trigonal PdCsO6Cl in No. 149 was studied in HSE06, where its calculated smallest direct gap equals 3.096 eV.

Within r2SCAN, tetragonal yttrium antimonide (YSb2) in No. 129 is found to have an energy of formation of -0.79 eV/atom.

orthorhombic intermetallic TiIr2 in No. 63 was studied in r2SCAN, where its density equals 16.39 g/cm³, its mean distance to the nearest neighbour equals 2.674 Å, its lattice constant a equals 2.822 Å, its lattice constant b equals 14.12 Å, its lattice constant c equals 4.398 Å and its mean distance from the Ti site to its 12 nearest neighbours equals 2.746 Å.

Within PBEsol, monoclinic intermetallic CoPtNi4 in No. 12 is found to have an energy of formation of -0.04 eV/atom.

Within TM, hexagonal intermetallic YPdCd in No. 189 is found to have a density of states within about 0.2 eV of the Fermi level of 0.768 states/eV per atom.

trigonal titanium scandium nitride (Ti6Sc2N) in No. 164 was studied in HSE06, where its volume equals 17.1 Å³/atom.

Within LDA, TiMnTe4 in C2/m (at 8 GPa) is found to have a net moment of 0.42 μB/atom.

hexagonal Ba4Au4AsPBi2 in No. 187 was studied in SevenNet-0 (machine-learned potential), where its lowest optical phonon at the zone centre (negative if imaginary) equals 19.93 cm⁻¹.

Within EAM (force field), Co2PdPtNi5 in P-1 (P-1 order with 100% unlike pairs) is found to have a transverse speed of sound in a polycrystal of 2.382 km/s and an elastic Debye temperature of 351.1 K.

cubic chromium tungsten silicide (Cr6WSi) in No. 200 was studied in HSEsol, where its density of states within about 0.2 eV of the Fermi level equals 0.428 states/eV per atom.

rhombohedral V2Hf2C3N in No. 166 was studied in PBEsol+DMFT, where its largest lasting moment of a d shell in the paramagnet equals 0.174 μB, its largest instantaneous moment of a d shell equals 1.761 μB and its mass enhancement of the quasiparticles equals 1.243.

monoclinic HgCd4S2Te3 in No. 8 was studied in WC (remark: doubtful: the gap is so narrow that the bands may be inverted), where its hole mass (harmonic mean over directions) equals 0.081 m_e.

Within MACE-MPA-0 (machine-learned potential), orthorhombic zirconium cobalt palladium germanide (Zr3CoPd2Ge3) in No. 38 is found to have a bulk modulus of 151 GPa.

rhombohedral CB4Cl6O in No. 160 (shear strain of +1.5% between the [11-20] and [0001] directions) was studied in HSE06+D3, where its calculated band gap equals 5.40 eV.

cubic hafnium tungsten silicide (Hf6WSi) in No. 200 was studied in r2SCAN, where its density equals 13.40 g/cm³, its mean distance to the nearest neighbour equals 2.773 Å, its lattice constant a equals 5.417 Å and its mean distance from the Hf site to its 14 nearest neighbours equals 3.148 Å.

Within BEEF-vdW, tetragonal manganese nickel germanide (Mn2NiGe) in No. 123 is found to have a net moment of 1.23 μB/atom.

Zr4MoGa3 in I4/mcm (at 4 GPa) was studied in HSE06, where its calculated band gap equals 0.00 eV.

Within PBEsol+DMFT, orthorhombic manganese indium silicide (Mn3In2Si) in No. 65 (remark: doubtful: the cells may differ in a second way, such as a distortion that only some of them made, so their differences needn't come from the stated change) is found to have a largest lasting moment of a d shell in the paramagnet of 3.290 μB and a largest instantaneous moment of a d shell of 3.480 μB.

Within r2SCAN+D3(BJ), trigonal Zr3HfSTe7 in No. 156 (1.5 GPa) is found to have a lattice constant a of 3.896 Å, a lattice constant c of 25.86 Å, a density of 6.728 g/cm³, a mean distance to the nearest neighbour of 2.825 Å, a shortest distance from S to its first shell of neighbours of 2.568 Å and a longest distance from S to its first shell of neighbours of 2.568 Å.

TaPt6Sn in P4/mmm (-1.5% biaxial strain in the (001) plane) was studied in r2SCAN, where its volume equals 15.8 Å³/atom.

Within r2SCAN, coesite (SiO2) ((010)-plane biaxial strain: +0.8%) is found to have a volume of 11.6 Å³/atom. When unstrained SiO2 (C2/c) is measured, the volume is 11.45 Å³/atom (diffraction).

rhombohedral InTlB2O6 in No. 148 was studied in PBEsol, where its mean electron mass equals 0.44 m_e.

tetragonal HfCr3CN3 in No. 123 was studied in PET-OMat-S (machine-learned potential), where its lowest optical phonon at the zone centre (negative if imaginary) equals -189.5 cm⁻¹.

Within RPA@PBEsol, TiIrCoAl in F-43m (remark: doubtful: it includes the strain energy of another functional's geometry) is found to have an energy of formation of -0.79 eV/atom.